Computed values

MoSeTe (P-3m1), sheet, 3 layers by HSE06@PBE (remark: doubtful) -> CBM depth below vacuum 3.37 eV
thallium tetrafluoroaluminate (TlAlF4) (I4/mcm, tetragonal), Zn_Al center, site fraction 1/4 by DFT (PBE) (remark: doubtful: the moment doesn't fit the electron count, so bands are partly filled on this k-mesh) -> M_tot per cell 0.733 μ_B, highest spin magnetic moment among all atomic sites 0.071 μ_B
delafossite CuGaO2 (R-3m), (11-20) surface, 4.5 Å film by DFT (r2SCAN) -> mean nearest-neighbour (NN) spacing 1.837 angstrom, z_max − z_min of the slab's atomic positions 2.995 angstrom, shortest interatomic distance 1.811 angstrom
barium zirconium oxide (BaZrO3) (I4/mcm, tetragonal), N_O center (site 2 of 2), with 8.33% nitrogen by DFT (PBEsol) -> lattice parameter a 5.933 angstrom, c-axis lattice parameter 8.398 angstrom, average distance from the dopant site to its 2 nearest neighbors 2.143 angstrom, relative variation of the volume per atom 0.984 %
zirconium(IV) carbide (ZrC), (001) slab, ~9 Å thick, outermost Zr replaced by Ti by DFT (PBE) -> mean nearest-neighbour (NN) spacing 2.171 angstrom, thickness d from the bottommost to the topmost atom 6.842 angstrom, distance from a substituted site to the nearest host atom in the film 2.083 angstrom
CsRbZrF6 (P3m1, trigonal) by PW91 (remark: doubtful) -> conduction-band effective mass 4.75 mₑ
trigonal dilithium hexafluorozirconate, (10-10)-oriented surface, film 12.9 angstroms in thickness by PET-MAD-S 1.6+D3(BJ) (machine-learned potential) -> E_surf 0.50 J/m2
monoclinic GaAlO3, (001)-oriented surface, film 16.7 angstroms in thickness by HSE06@PBE -> theoretical minimum direct band gap 3.733 eV [observed: GaAlO3 (alloy, R-3c): band gap = 6.45 eV (film, XPS energy-loss onset)]